First-principles data

WNb2Mo3 (Cmmm) by PET-OMat-S (machine-learned potential) => volume 17 Å³ per atom
Mg₃Zn₃S₄Te₂ (#156) by DFT-r2SCAN => volume 24 Å³ per atom
Ca₄CdCuO₆ (#12) by DFT-HSE06 => volume 13 Å³ per atom
In₄AlP₂Sb₃ (#160) by DFT-PBEsol => volume 30 Å³ per atom
TaSi (Pnma), -0.5% uniaxial strain along [001] by HSEsol+SOC => volume 15 Å³ per atom
RbVOBrCl₃ (#1) by PET-OMat-S (machine-learned potential) (remark: doubtful: it relaxed to a cell whose proportions differ from the given one's by over 8%) => volume 32 Å³ per atom
Tl2Cu6SeS3 (Cm) by DFT-PBEsol => volume 18 Å³ per atom
WPt2S6 (C2/m) by rVV10 => volume 20 Å³ per atom
Cu₂MgSiS₂Te₂ (#42) by DFT-PBEsol => volume 22 Å³ per atom
dicalcium cuprate (#71) by MS-B86bl => volume 13 Å³ per atom; vs experimental value: volume 12.56 Å³/atom (diffraction)
SrLu2O4 (Fd-3m) by DFT-r2SCAN => volume 16 Å³ per atom
IBrCl₂ (#2) by DFT (LDA) => volume 28 Å³ per atom